Measurements on C6H18Cl4P2Si (P21/c) at ambient pressure find a volume of 11.17 Å³/atom (120 K, diffraction). C6H18Cl4P2Si [P21/c] (at 1 GPa) was studied in r2SCAN+D3(BJ), where its mean atomic volume equals 10.2 Å^3/atom.
Within SCAN, W2Ir3Ru3 [P-3m1] (remark: doubtful: it includes the strain energy of another functional's geometry) is found to have a formation energy per atom of -0.31 eV atom⁻¹.
Within r2SCAN, monoclinic Co2Cu3Ni3 [Pm, no. 6] is found to have a mean atomic volume of 10.9 Å^3/atom.
Within PET-OMat-S (machine-learned potential), hexagonal MgNi2Te3 [P6322, no. 182] ((0001) biaxial strain, ε = -1.6%) is found to have a mean atomic volume of 20.9 Å^3/atom.
eta2-AlCu was studied in BLYP, where its D(E) averaged from about 0.2 eV below to about 0.2 eV above EF equals 0.222 states/eV per atom.
Within SevenNet-l3i5 (machine-learned potential), CoNi3Si8 [Cmmm] is found to have a mean atomic volume of 13.2 Å^3/atom.
Within rev-vdW-DF2, rhombohedral yttrium oxyiodide [R-3m, no. 166] is found to have an electron effective mass of 1.27 mₑ.
Within HSE06, NbAuAl [P63/mmc] is found to have a calculated Eg of 0.00 eV.
Within HSE06, trigonal MgBeZn2Te4 [P3m1, no. 156] is found to have a calculated Eg of 2.59 eV.
rhombohedral Hg4SrAs2 [R-3m, no. 166] ([11-20] axis strained uniaxially by -2.4%) was studied in r2SCAN, where its D(E) averaged from about 0.2 eV below to about 0.2 eV above EF equals 0.294 states/eV per atom and its tension-positive uniaxial stress equals -0.435 GPa.
rhombohedral LaTlSe2 [R-3m, no. 166] was studied in WC, where its harmonic mean of the directional hole effective masses equals 0.345 mₑ.
monoclinic C4H4As8 [P21/c, no. 14] (at 6 gigapascals) was studied in HSE06+D3(BJ), where its calculated Eg equals 0.00 eV.
Within PBEsol, triclinic InPS2Se2 [P1, no. 1] is found to have a mean atomic volume of 25.6 Å^3/atom.
triclinic Mg2MnN3 [P-1, no. 2] ([001] axis strained uniaxially by -3%) was studied in PBEsol, where its largest N–ligand distance in the first coordination shell equals 1.813 Å and its average transverse strain equals 1.979 %.
WAg12 [Im-3] was studied in SevenNet-l3i5 (machine-learned potential), where its G_Hill equals 7.42 GPa, its Hill-averaged Young's modulus equals 21.58 GPa, its single-crystal elastic constant C11 equals 121.9 GPa, its single-crystal elastic constant C12 equals 56.44 GPa, its single-crystal elastic constant C44 equals 0.78 GPa and its Hill-averaged Poisson ratio equals 0.454.
Within TASK, NaC9H7O7 [P-1] is found to have a calculated lowest direct band-gap energy E_dir of 4.004 eV.
Within r2SCAN, hexagonal NaScTe2 [P63/mmc, no. 194] is found to have a harmonic mean of the directional hole effective masses of 0.308 mₑ.
Within LDA, tetragonal SiH8 [I-4m2, no. 119] (at 2 gigapascals) is found to have a calculated lowest direct band-gap energy E_dir of 5.780 eV.
Within r2SCAN, rhombohedral Hf5Sc2N3 [R-3m, no. 166] (at the lattice parameters of Hf5Tl2N3) is found to have a D(E) averaged from about 0.2 eV below to about 0.2 eV above EF of 0.593 states/eV per atom.
GaBrF [P-1] was studied in GW (G0W0@PBEsol), where its calculated lowest direct band-gap energy E_dir equals 4.455 eV.
HSbS2 [C2/m] was studied in LDA, where its formation energy per atom equals -0.31 eV atom⁻¹.
Within rev-vdW-DF2, VPtS3Se [P3m1] (no spin) is found to have a D(E) averaged from about 0.4 eV below to about 0.4 eV above EF of 0.490 states/eV per atom and a ΔE with respect to the FM-initialized state of 73.95 meV per V atom.
Within PET-MAD-S 1.6+D3(BJ) (machine-learned potential), C3H12GaN [R3m] (at 4 GPa) (remark: without LO-TO splitting) is found to have a highest phonon wavenumber at q = 0 (without LO–TO splitting) of 3126 cm⁻¹.
monoclinic ferrous pyrophosphate [C2/m, no. 12] ([010] axis strained by +1%, remaining dimensions unchanged) was studied in HSE06, where its average nearest-neighbor distance equals 1.615 Å, its min. O–1NN distance equals 1.517 Å and its largest O–ligand distance in the first coordination shell equals 1.558 Å.